Computed values

Task: estimate the r2SCAN meta-GGA result for VRuCoPd (Pmmm, No. 47).
Answer: D$_{calc}$ 10.35 g/cc, average nearest-neighbour interatomic distance 2.566 Å, lattice constant a 3.614 Å, unit-cell edge length b 3.644 Å, c 3.865 Å and average of the 12 shortest interatomic distances from the Pd site 2.623 Å

Q: What does r2SCAN meta-GGA give for Rh$_3$Co$_4$Ti (Pmm2, No. 25) (remark: doubtful)?
A: The D$_{calc}$ is 9.724 g/cc, the average nearest-neighbour interatomic distance is 2.534 Å, the lattice constant a is 2.745 Å, the unit-cell edge length b is 4.193 Å, the c is 8.787 Å and the average of the 12 shortest interatomic distances from the Ti site is 2.646 Å.

Q: What does HSE06 hybrid DFT give for Mn3GaVSe8 (R3m) (+1% biaxial strain in the (0001) plane) (remark: doubtful)?
A: The total magnetic moment per atom is 0.54 μB per atom.

Q: What does HSE06+D3 give for C14H8Se2 (P21/c) (at 3 GPa)?
A: The V/N is 10.0 A^3/atom.
When C14H8Se2 (P21/c) at ambient pressure is measured, the volume is 12.07 Å³/atom (298 K, diffraction).

Q: What does r2SCAN meta-GGA give for SrSi$_6$ (P4/mmm, No. 123)?
A: The V/N is 19.5 A^3/atom.

Task: estimate the DFT (PBEsol) result for Cs$_3$Nb$_2$S$_{11}$ (C2/c, No. 15).
Answer: D$_{calc}$ 3.284 g/cc, average nearest-neighbour interatomic distance 2.371 Å, lattice constant a 36.38 Å, unit-cell edge length b 8.293 Å, c 12.71 Å and lattice parameter β (conventional cell) 98.75 deg

Task: estimate the HSE06 hybrid DFT result for Ti$_5$Pb (Cmmm, No. 65).
Answer: formation energy from the elements -0.07 eV atom⁻¹

Task: estimate the DFT (PBEsol) result for Cd$_4$Zn$_2$S$_3$Se$_3$ (C2/m, No. 12).
Answer: V/N 19.8 A^3/atom